Simulation summary

Hf1 Si4 Ti1 V2 (No. 6)
functional: PET-OMat-S (machine-learned potential)
mean atomic volume: 14.7 Å³/atom

RuCoSn2 (P21), -1% biaxial strain in the (010) plane
functional: SevenNet-0 (machine-learned potential)
mean atomic volume: 16.8 Å³/atom

half-Heusler IrMnSb, +1.2% uniaxial strain along [001]
functional: MACE-MPA-0 (machine-learned potential)
mean atomic volume: 19.1 Å³/atom

La1 O4 Ta1 (No. 36)
functional: GGA-PBEsol
mean atomic volume: 13.5 Å³/atom
lab value: volume 13.63 Å³/atom (diffraction)

La1 Na1 O6 Ti2 (No. 38)
functional: GGA-PBE
remark: doubtful: the cell isn't fully relaxed
mean atomic volume: 12.0 Å³/atom

Cs1 Cu1 O4 V1 (No. 159)
functional: PBE+U
mean atomic volume: 19.3 Å³/atom

Ge1 N4 Si2 (No. 6), -1.6% biaxial strain in the (100) plane
functional: GGA-PBE
mean atomic volume: 11.2 Å³/atom

Ge1 Hf1 O8 Si2 (No. 6)
functional: GGA-PBE
mean atomic volume: 9.6 Å³/atom

Co2 Fe3 Ni7 (No. 47)
functional: EAM (force field)
mean atomic volume: 11.1 Å³/atom

Cu2 Ni1 (No. 225)
functional: EAM (force field)
mean atomic volume: 14.1 Å³/atom

Si3 Sn1 (No. 115), -3% biaxial strain in the (001) plane
functional: r²SCAN
mean atomic volume: 22.5 Å³/atom

Ca1 Mn1 Ni1 O4 (No. 59)
functional: PBE+U
mean atomic volume: 11.9 Å³/atom

Ca1 Co1 F6 Li1 (No. 9)
functional: PBE+U
mean atomic volume: 12.6 Å³/atom

O4 Si1 Ti1 (No. 187)
functional: PET-OMat-S (machine-learned potential)
mean atomic volume: 20.9 Å³/atom

tungstenite (WS2) (No. 194)
functional: GFN1-xTB (tight binding)
mean atomic volume: 17.1 Å³/atom
lab value: volume 17.68 Å³/atom (diffraction)

Nb1 O6 Sr2 Ti1 (No. 123), +2.4% biaxial strain in the (100) plane
functional: GGA-PBEsol
mean atomic volume: 12.8 Å³/atom